Calculated properties

rev-vdW-DF2 predicts that a two-dimensional (2D) nanosheet of gamma-GaSe (number of layers: 1) has a calculated band gap of 1.88 eV. In experiments on GaSe (R3m), the band gap is 2.3 eV (film, doped, 3 layers, 77 K, Scanning tunnelling spectroscopy).